Task: estimate the PBEsol+D3(BJ) result for the Sn_{Sb} defect (site 1 of 2) in Al4As3GaSb2 (Cm) (1 out of 6) (remark: doubtful).
Answer: cell spin magnetic moment 0.156 Bohr magnetons and largest on-site spin moment 0.016 Bohr magnetons

Q: What does LDA give for FeCo2Ni (P4/mmm)?
A: The DOS within ~0.4 eV of EF is 1.148 states/eV per atom, the spin polarization around the Fermi energy is -21.33 % and the largest on-site spin moment is 2.454 Bohr magnetons.

Task: estimate the PBEsol+D3(BJ) result for InAlO3 (R3c).
Answer: average volume per atom 10.1 A^3/atom

Q: What does PBEsol give for Nb4S8V (P6_3/mmc) (remark: doubtful)?
A: The DOS within ~0.4 eV of EF is 0.309 states/eV per atom and the spin polarization around the Fermi energy is 39.27 %.

Q: What does HSE06@PBE give for the (11-20) surface of SiC3 (R3m) (5.6 Å film)?
A: The ionisation energy is 5.56 eV.

Q: What does PET-OMat-S (machine-learned potential) give for Ni3Ti-type Pd3Ti?
A: The E_f is -0.65 eV atom⁻¹.
In experiments on Pd3Ti (P63/mmc), the formation enthalpy is -260 kJ/mol, or -0.674 eV per atom.

Task: estimate the PET-OMAD-S (machine-learned potential) result for I substituting for Te in PbSnSe2Te (R3m) (1 in 7) (remark: doubtful: it includes the strain energy of another functional's geometry).
Answer: substitution energy E_sub -0.71 eV

Q: What does LDA give for AuBiCuSn (Pmm2)?
A: The DOS within ~0.4 eV of EF is 0.408 states/eV per atom.

Q: What does PBEsol give for the (110) surface of Fe2CoNi (P4/mmm) (8.1 Å film) (remark: doubtful: the cells may differ in a second way, such as a distortion that only some of them made, so their differences needn't come from the stated change)?
A: The WF is 4.87 eV.

Q: What does MACE-MPA-0 (machine-learned potential) give for Pb2BiSb3O6S6 (P1) (remark: doubtful: it relaxed to a cell whose proportions differ from the given one's by over 8%)?
A: The E_f is -0.75 eV atom⁻¹.

Q: What does LDA give for a neutral I vacancy in Ba2OI2 (Ibam) (30-atom cell)?
A: The average nearest-neighbor outward relaxation at the defect site is -0.020 Å and the maximum host-atom displacement is 0.096 Å.

Q: What does PBE give for a (100) slab of rammelsbergite (nickel diarsenide) (d_slab = 9.3 Å)?
A: The surface energy σ is 1.18 J/m².